revPBE+D3(BJ) predicts that the (112̄0) surface plane of ordered In₀.₅Ga₀.₅N (#156) (slab thickness = 6.7 Å) (remark: doubtful: it includes the strain energy of another functional's geometry) has a surface energy of 1.7 J/m². PBE predicts that a Sb substitutional on Te in NaAlSTe (#25) (on 1 of 8 sublattice sites) has a total spin magnetic moment of the cell of 0.926 μ_B and a highest spin magnetic moment among all atomic sites of 0.622 μ_B. PBE predicts that a S substitutional on N in Fe₃N (#182) (on 1 of 6 sublattice sites) has a mean density of states in a window of roughly ±0.4 eV centred on EF of 0.906 states/eV per atom, a spin polarization near the Fermi level of -46.21 %, a total spin magnetic moment of the cell of 36.77 μ_B and a highest spin magnetic moment among all atomic sites of 2.103 μ_B. PW91 gives a nanosheet of Pt₃Se₂S₄ (remark: doubtful: it includes the strain energy of another functional's geometry) an enthalpy of mixing from the two-dimensional end members PtSe₂ and PtS₂ of the same structure type of 3.671 meV per atom. PBE predicts that As substituting for Te (3-fold site) in ReSnS2Te2 (Imm2) (25% As) has a mean density of states in a window of roughly ±0.4 eV centred on EF of 0.376 states/eV per atom. WC predicts that Fe₂W₂Ni (#65) has a mean density of states in a window of roughly ±0.4 eV centred on EF of 1.010 states/eV per atom. PBEsol predicts that Ti4AlSi3 (I4/mmm) has an a-axis lattice constant of 5.455 Å and a c-axis lattice parameter of 7.736 Å. PBE predicts that RbAsF6 (R-3) has a mean atomic volume of 17 A^3/atom. PBEsol gives the (001) surface plane of CrB-type ScSi (slab thickness = 5.5 Å) a mean NN distance of 2.575 Å, a slab thickness between the outermost nuclei of 3.843 Å and a shortest nearest-neighbor distance of 2.372 Å. PBE predicts that a neutral O vacancy in antifluorite Li₂O (24-atom supercell) has a calculated widest band gap in the vicinity of the Fermi level of 2.134 eV and a calculated electronic gap between occupied and empty levels of 1.966 eV. Experimentally, undoped Li2O (Fm-3m) has a band gap of 8.0 eV (single crystal). PBEsol gives In₃PAsSb (#156) (remark: without LO-TO splitting) a highest phonon wavenumber at q = 0 (without LO–TO splitting) of 300 cm⁻¹. PET-OMat-S (machine-learned potential) gives the (11-20) surface of Mo3CrN4 (P-6m2) (7.0 Å film) a surface energy of 2.1 J/m². vdW-DF-C09 predicts that a nanosheet of NbSTe (#160) (1L) has a mean density of states in a window of roughly ±0.2 eV centred on EF of 0.898 states/eV per atom. PBEsol gives a Br substitutional on Te in PbCdTe₂ (#166) (on 1 of 14 sublattice sites) an a-axis lattice constant of 4.423 Å, a c-axis lattice parameter of 21.17 Å, an average nearest-neighbor distance at the 6-coordinate dopant site of 3.212 Å and a ΔV/V (per-atom volumes) of 0.622 %. rev-vdW-DF2 gives a neutral Te vacancy in 2H-MoTe2 (P63/mmc) (24-atom cell) a mean radial shift ⟨Δr⟩ of the defect's first neighbours (negative if inward) of -0.083 Å and a maximum host-atom displacement of 0.101 Å. revPBE gives the (101̄0) surface plane of MgCd₂Se₃ (#186) (slab thickness = 7.5 Å) an ionization potential (IP) of 5.8 eV. r2SCAN predicts that a N substitutional on S (site 4 of 4) in 8H-ZnS (4.17% N substitution) (remark: doubtful: the moment doesn't fit the electron count, so bands are partly filled on this k-mesh) has a total spin magnetic moment of the cell of 0.516 μ_B and a highest spin magnetic moment among all atomic sites of 0.096 μ_B. PBEsol predicts that omega-phase Zr has a mean atomic volume of 22 A^3/atom. When Zr (Im-3m) is measured, the volume is 23.72 Å³/atom (diffraction). optB86b-vdW predicts that a neutral Ga-on-Al antisite in Ga2AlN3 (Imm2) (30-atom cell) has a calculated widest band gap in the vicinity of the Fermi level of 2.392 eV and a calculated electronic gap between occupied and empty levels of 2.392 eV. Measurements on Ga2AlN3 (alloy, P63mc) find a band gap of 4.09 eV (film, photoluminescence peak). PBEsol gives the (110) surface of NbAs (I41md) (3.6 Å film) a mean NN distance of 2.545 Å, a slab thickness between the outermost nuclei of 3.014 Å and a shortest nearest-neighbor distance of 2.528 Å. PBEsol gives a nanosheet of GeBiSbTe₄ a conduction band minimum below the vacuum level of 4.3 eV. r2SCAN predicts that a Mn substitutional on Fe in FeCo₃Ni₃Ge (#99) (on 1 of 4 sublattice sites) has a mean density of states in a window of roughly ±0.4 eV centred on EF of 0.699 states/eV per atom, a spin polarization near the Fermi level of -50.14 %, a total spin magnetic moment of the cell of 36.59 μ_B and a highest spin magnetic moment among all atomic sites of 3.228 μ_B. PBEsol predicts that PdNiGe₂ (#31) has a mean atomic volume of 15 A^3/atom. r2SCAN gives MgCuO2 (P21/m) an a-axis lattice constant of 7.442 Å, a lattice parameter b of 2.861 Å and a c-axis lattice parameter of 7.462 Å.